Calculated properties

crystal & symmetry & system & theory & remark & result & experiment \\
\hline
Y$_{2}$NiRh$_{4}$B$_{4}$ & Fmmm & - & PBEsol+DMFT at 600 K with a fixed double counting, paramagnetic & - & DMFT bandgap E$_{g}$ in the PM phase 0.0 eV; DMFT quasiparticle mass enhancement m*/m$_{b}$ 1.08; DMFT electronic specific heat coefficient per formula unit 11.4 mJ/(mol K²); largest instantaneous local magnetic moment along one axis from DMFT 1.26 μB; largest dynamically screened local magnetic moment along a single axis in the paramagnetic phase (DMFT) 0.06 μB & - \\
Zr2Mn3Bi & P63/mmc & double counting: fixed, bands: pbesol, kelvin: 600 & PBEsol+DMFT at 600 K with a fixed double counting, paramagnetic & - & DMFT bandgap E$_{g}$ in the PM phase 0.0 eV; largest dynamically screened local magnetic moment along a single axis in the paramagnetic phase (DMFT) 2.76 μB; largest instantaneous local magnetic moment along one axis from DMFT 3.19 μB & - \\
BaGa$_{3}$SbO$_{5}$ & Imma & - & DFT (r2SCAN) & - & density 5.18 g cm⁻³; E$_{compound}$ − E$_{competing}$ phases 281 meV/atom; E$_{coh}$ 4.54 eV/atom; density of states at the Fermi energy 0.12 per eV per atom & - \\
In(NO$_{3}$)$_{3}$ & R$\bar{3}$c & start: r²SCAN & derived from DFT (r²SCAN) & - & starting DFT (r2SCAN) gap for G0W0 3.84 eV & - \\
CrReO$_{4}$ & C2/m & - & r²SCAN+U & - & average volume per atom 10.3 Å^3/atom & volume 10.23 Å³/atom (diffraction) \\
Sr$_{2}$NiGa$_{5}$Si & Ama2 & - & DFT (r2SCAN) & - & calculated energy gap 0.00 eV & - \\
AlRuVO$_{5}$ & P4/nmm & - & r²SCAN+U & - & formation enthalpy -2.10 eV/atom & - \\
ScFeGe & Pnnm & - & DFT (r2SCAN) & - & formation enthalpy -0.45 eV/atom & - \\
Ca$_{3}$Ni$_{4}$ & P$\bar{6}$m2 & - & DFT (r2SCAN) & the magnetic order is undecided & largest site-resolved magnetic moment 0.34 μB; J$_{s}$ 0.06 T; Fermi-level spin polarization magnitude 40 %; magnetic energy difference ΔE = E$_{other}$ − E$_{FM}$ (lowest-energy other order) 1 meV per magnetic atom & - \\
Cs2ZnSiS4 & C2 & (110) surface & DFT (r2SCAN) & - & surface energy 0.14 J m⁻² & - \\
ZnFeIn$_{2}$Ga$_{2}$O$_{7}$N & P3m1 & - & r²SCAN+U & - & largest site-resolved magnetic moment 3.69 μB; J$_{s}$ 0.00 T; magnetic energy difference ΔE = E$_{other}$ − E$_{FM}$ (lowest-energy other order) -357 meV per magnetic atom & - \\
NiBe$_{2}$ & P4/mmm & - & DFT (r2SCAN) & - & net magnetic moment μ 0.00 μB/atom & - \\
YNiZn$_{4}$ & Cccm & - & DFT (r2SCAN) & - & shear modulus 53 GPa; E 136 GPa & - \\
YGa$_{3}$O$_{6}$ & P6$_{3}$/mmc & - & DFT (r2SCAN) & - & formation enthalpy -2.24 eV/atom & - \\
BaSrYTaO6 & Pc & - & DFT (r2SCAN) & - & net magnetic moment μ 0.00 μB/atom & - \\
Cs$_{2}$ZnSn & P3$_{1}$21 & - & hybrid DFT (HSE06) & - & calculated energy gap 0.85 eV & - \\
Ba$_{2}$BiGaO$_{5}$ & P2$_{1}$ & - & r²SCAN+U & - & formation enthalpy -2.39 eV/atom & - \\
BaCu$_{4}$N$_{2}$ & R$\bar{3}$m & - & PET-MAD, harmonic, on a structure that the potential relaxed and DFT didn't & - & lowest zone-center optical phonon frequency (MLIP, imaginary shown as negative) 44 cm^-1; ML-potential frequency of the top Gamma-point phonon excluding the LO shift 618 cm^-1; minimum phonon frequency over cell-doubling q-points with a machine-learned interatomic potential (negative values denote imaginary frequencies) -42 cm^-1; largest imaginary phonon frequency from a machine-learning potential (given as negative, 0 if none) -42 cm^-1; upper limit of the phonon spectrum predicted by an ML potential 618 cm^-1 & - \\
SrIrAs & I4$_{1}$md & - & DFT (r2SCAN) & - & formation enthalpy -0.82 eV/atom & - \\
MnRhO$_{2}$(SeO$_{3}$) & P2$_{1}$/c & - & r²SCAN+U+rVV10 & - & net magnetic moment μ 0.00 μB/atom & - \\
AgGa$_{2}$As & Pmm2 & - & r²SCAN+rVV10 & - & calculated energy gap 0.00 eV & - \\
Ti$_{5}$Si & R32 & - & r²SCAN+DMFT at 600 K with a fixed double counting, paramagnetic & - & DMFT bandgap E$_{g}$ in the PM phase 0.0 eV; DMFT quasiparticle mass enhancement m*/m$_{b}$ 1.17; DMFT electronic specific heat coefficient per formula unit 11.6 mJ/(mol K²); largest instantaneous local magnetic moment along one axis from DMFT 1.64 μB; largest dynamically screened local magnetic moment along a single axis in the paramagnetic phase (DMFT) 0.13 μB & - \\
Co10GeB3 & Fm-3m & - & DFT (r2SCAN) & - & formation enthalpy -0.08 eV/atom & - \\
Sc$_{3}$B & Pmmm & - & DFT (r2SCAN) & - & density 3.12 g cm⁻³; E$_{compound}$ − E$_{competing}$ phases 87 meV/atom; E$_{coh}$ 4.82 eV/atom; density of states at the Fermi energy 0.83 per eV per atom & - \\
K$_{3}$OsNb$_{2}$O$_{9}$ & P$\bar{3}$m1 & - & DFT (r2SCAN) & - & net magnetic moment μ 0.00 μB/atom & - \\
MnNiSi2 & P21 & - & DFT (r2SCAN) & - & net magnetic moment μ 0.00 μB/atom & - \\
Ge$_{2}$O$_{3}$ & R$\bar{3}$c & - & r²SCAN+U & - & density 3.80 g cm⁻³ & - \\
PtSeO$_{5}$ & P3 & - & r²SCAN+rVV10 & - & average volume per atom 13.3 Å^3/atom & - \\
Mg$_{2}$BeO$_{3}$ & Pmn2$_{1}$ & - & DFT (r2SCAN) & - & average volume per atom 8.6 Å^3/atom & - \\
GaTiO$_{2}$(AsO$_{4}$) & P$\bar{1}$ & - & r²SCAN+rVV10 & - & net magnetic moment μ 0.00 μB/atom & - \\
Cs$_{3}$Na$_{2}$Al$_{3}$TiF$_{18}$ & R3m & - & DFT (r2SCAN) & - & formation enthalpy -3.59 eV/atom & - \\
Tc$_{5}$RuSb & Cmce & - & DFT (r2SCAN) & - & density 10.30 g cm⁻³; E$_{compound}$ − E$_{competing}$ phases 71 meV/atom; E$_{coh}$ 5.74 eV/atom; density of states at the Fermi energy 0.81 per eV per atom & - \\